DFT results

We ran PET-OMat-S (machine-learned potential) on a freestanding sheet of Pb$_2$SSe (uniaxially strained in-plane by -1%, normal to a shortest lattice vector) (remark: without LO-TO splitting) and found that its top optical phonon is 236 cm-1.
When bismuth ferrite (BiFeO$_3$) (R3c, no. 161) (biaxially strained by -0.5% in the (0001) plane) is calculated with DFT-PBE (remark: not the ground state; doubtful), the volume is 12.4 Å³/atom. In experiments on unstrained BiFeO3 (R3c), the volume is 12.40 Å³/atom (10 K, diffraction).
When PbSi4Ge5 (I-4m2) is calculated with DFT-PBE, the volume is 23.9 Å³/atom.
We ran MACE-MPA-0+D3(BJ) (machine-learned potential) on lanthanum yttrium sulfide (LaYS$_3$) (P3m1, no. 156) (remark: without LO-TO splitting) and found that its top optical phonon is 286 cm-1.